Calculated properties

- Ca2PF (Pmmn): WC volume 20.8 Å3/atom
- Cd3Ir2Ag (P4/mmm): LAK volume 18.6 Å3/atom
- Y2NBi (P4/nmm), +2% biaxial strain in the (110) plane: AM05 volume 23.6 Å3/atom
- Ni3Pt6CoFe2 (C2/m): SevenNet-0 (machine-learned potential) volume 13.5 Å3/atom
- TlLiC (F-43m): r²SCAN volume 14.3 Å3/atom
- ZrWMo2 (Fm-3m): r²SCAN volume 16.8 Å3/atom
- Al2InYN4 (I-4), +1.5% biaxial strain in the (001) plane: B3PW91 volume 13.3 Å3/atom
- Al4Cu2RuIr (P3m1): GGA-PBEsol volume 14.3 Å3/atom
- TaNbZn (P4/nmm): PET-MAD-S 1.6 (machine-learned potential) volume 17.0 Å3/atom
- InCuPtMg (F-43m): LDA volume 15.6 Å3/atom
- In3PSb2 (P3m1): LDA volume 30.6 Å3/atom
- Zr3HfCu2 (P4/mmm): optB88-vdW volume 19.2 Å3/atom
- ordered Cs0.4Li0.6At (C2/m), +2.4% biaxial strain in the (100) plane: GGA-PBEsol volume 41.1 Å3/atom
- Sn4NiCu (R-3m): HSE volume 21.1 Å3/atom
- CuMo2B2 (Immm): r2SCAN+SOC volume 10.5 Å3/atom
- ordered In0.25Ga0.25Al0.5Sb (P-4m2): GGA-PBEsol volume 30.3 Å3/atom
- ordered Mg0.5Cd0.5S0.5Te0.5 (R3m): r²SCAN volume 28.8 Å3/atom
- Pt7CoGe2 (Cm): HSE volume 16.0 Å3/atom
- ordered MgSiP1.5Sb0.5 (C2): MS1 volume 23.0 Å3/atom
- Zn4S3Se (Cm): r²SCAN volume 20.4 Å3/atom
- antimonselite (antimony triselenide): r2SCAN+D3(BJ) volume 27.7 Å3/atom; vs experiment: volume 27.09 Å³/atom (diffraction)
- BeCaSi2As4 (I-4): GGA-PBEsol volume 22.6 Å3/atom
- Ca2Co2BSi (Immm), -1% biaxial strain in the (100) plane: PET-OMAD-S (machine-learned potential) volume 17.1 Å3/atom
- ordered Cd0.25Zn0.75Se0.5Te0.5 (R3m), +1.5% uniaxial strain along [11-20]: GGA-PBEsol volume 26.7 Å3/atom
- AuCaSrSb (F-43m), -0.75% uniaxial strain along [100]: r²SCAN volume 28.4 Å3/atom
- B1 titanium carbide: HSE volume 10.0 Å3/atom; vs experiment: volume 10.13 Å³/atom (diffraction)
- ordered Mg0.25Zn0.75S0.25Te0.75 (Pmm2): r²SCAN volume 27.3 Å3/atom
- YHfPtPd (F-43m): GGA-PBEsol volume 19.1 Å3/atom
- Pb2Sn2Se3Te (Cm): HSE volume 29.9 Å3/atom
- MgSrSb (I4/mmm), at 8 GPa: HSE volume 25.6 Å3/atom
- ordered Cs0.5Rb0.5LiSe (P4mm): LDA volume 25.6 Å3/atom
- IrYSi3 (I4mm): PET-OMat-S (machine-learned potential) volume 17.3 Å3/atom